Simulation summary

Within CHGNet 0.3.0 (machine-learned potential), silver sulphide (Pn-3m) is found to have a cell volume per atom of 27.4 A^3/atom. Experimentally, Ag2S (P21/c) has a volume of 18.95 Å³/atom (diffraction).

Fe2Ca3SrO6 (Cm) was studied in PBE+U, where its cell volume per atom equals 14.0 A^3/atom.

wurtzite indium arsenide was studied in r2SCAN+D3(BJ), where its cell volume per atom equals 28.0 A^3/atom. Experimentally, InAs (F-43m) has a volume of 27.79 Å³/atom (diffraction).

Within CHGNet 0.3.0 (machine-learned potential), titanium nitride is found to have a cell volume per atom of 9.6 A^3/atom. In experiments on it, the volume is 9.51 Å³/atom (diffraction).

ZnCd3Te2Se2 (Pm) ((001) plane strained biaxially by -0.75%) was studied in PBEsol, where its cell volume per atom equals 29.1 A^3/atom.

Within MACE-MPA-0 (machine-learned potential), ZrMgK2O4 (F-43m) is found to have a cell volume per atom of 22.9 A^3/atom.

Within PET-OMat-S (machine-learned potential), orthorhombic strontium hafnate (Pnma) is found to have a cell volume per atom of 13.9 A^3/atom.

Within r2SCAN+rVV10, orthorhombic silicon diselenide ((001) plane strained biaxially by -1.5%) is found to have a cell volume per atom of 27.1 A^3/atom. In experiments on unstrained SiSe2 (Ibam), the volume is 28.28 Å³/atom (diffraction).

Within PET-OMat-S (machine-learned potential), cristobalite-type germania (P4_12_12) is found to have a cell volume per atom of 15.7 A^3/atom. When GeO2 (P42/mnm) is measured, the volume is 9.23 Å³/atom (diffraction).

ordered W0.5Mo0.5N (P-3m1) (under uniaxial strain of +1.5% in the [1-100] direction) was studied in PET-OMAD-S (machine-learned potential), where its cell volume per atom equals 9.9 A^3/atom.

Ga2AlSb3 (Imm2) (P = 8 GPa) was studied in WC, where its cell volume per atom equals 26.1 A^3/atom.

Bi2Te2Se (R-3m) was studied in GFN1-xTB (tight binding), where its cell volume per atom equals 28.4 A^3/atom.

In2NP (P3m1) was studied in PET-OMAD-S (machine-learned potential), where its cell volume per atom equals 20.2 A^3/atom.

Within PBE, SnCu3Ag3Sb (Pmm2) (P = 8 GPa) is found to have a cell volume per atom of 16.1 A^3/atom.

TaNb2Ru3 (P4/mmm) (-3.6% biaxial strain in the (100) plane) was studied in PBE, where its cell volume per atom equals 15.7 A^3/atom.

Within GFN1-xTB (tight binding), Ni6GeSi5 (Pmm2) (-3.6% biaxial strain in the (001) plane) (remark: doubtful: it relaxed to a cell whose proportions differ from the given one's by over 8%) is found to have a cell volume per atom of 12.8 A^3/atom.

Within rVV10, InSbSeTe2 (R3m) is found to have a cell volume per atom of 31.5 A^3/atom.

Within PET-MAD-S 1.6 (machine-learned potential), SnNiSe (P2_13) ((111) plane strained biaxially by -3%) is found to have a cell volume per atom of 17.9 A^3/atom.

Within r²SCAN, ordered InAs0.5P0.5 (P3m1) is found to have a cell volume per atom of 27.1 A^3/atom.

Within PBE+D3(BJ), BiSbSe2 (P3m1) is found to have a cell volume per atom of 28.5 A^3/atom.

Ni2RhTi (P6_3/mmc) was studied in PBE, where its cell volume per atom equals 12.7 A^3/atom.

NiNb4Si (P4/mcc) was studied in PBE, where its cell volume per atom equals 16.2 A^3/atom.

Zn3Sn2SSe4 (Cm) was studied in MACE-MPA-0 (machine-learned potential), where its cell volume per atom equals 23.6 A^3/atom.

Within LDA, platinum disulfide (P-3m1) ((0001) plane strained biaxially by +0.8%) is found to have a cell volume per atom of 16.5 A^3/atom. Experiment gives unstrained PtS2 (P-3m1) a volume of 18.26 Å³/atom (diffraction).